First-principles data

Sc3GaO6 [R3] (at 20 GPa) was studied in CHGNet 0.3.0 (machine-learned potential), where its mean atomic volume equals 11 Å³ per atom.
Measurements on unstrained VN (Fm-3m) find a volume of 8.82 Å³/atom (293 K, diffraction). Within GFN1-xTB (tight binding), VN [P63/mmc] (-1% biaxial strain in the (0001) plane) is found to have a mean atomic volume of 8 Å³ per atom.
CPbTi$_2$ [P6$_3$/mmc] ((0001) biaxial strain, ε = -0.75%) was studied in PET-OMAD-S (machine-learned potential), where its mean atomic volume equals 15 Å³ per atom.
Within DFT (PBEsol), AlGaNP [P3m1] ((10-10) biaxial strain, ε = -2%) is found to have a mean atomic volume of 15 Å³ per atom.
Within DFT (r2SCAN), TaNb4N5 [Amm2] is found to have a mean atomic volume of 11 Å³ per atom.
GeNiPdSi [Pm] was studied in MACE-MPA-0 (machine-learned potential), where its mean atomic volume equals 14 Å³ per atom.
Within GFN1-xTB (tight binding), Ga3Al4P7 [R3m] (R3m order with 29% unlike pairs) is found to have a mean atomic volume of 22 Å³ per atom.
Experimentally, TiO2 (P42/mnm) has a volume of 10.39 Å³/atom (300 K, diffraction). cubic titania [Fm-3m] was studied in PET-MAD-S 1.6 (machine-learned potential), where its mean atomic volume equals 9 Å³ per atom.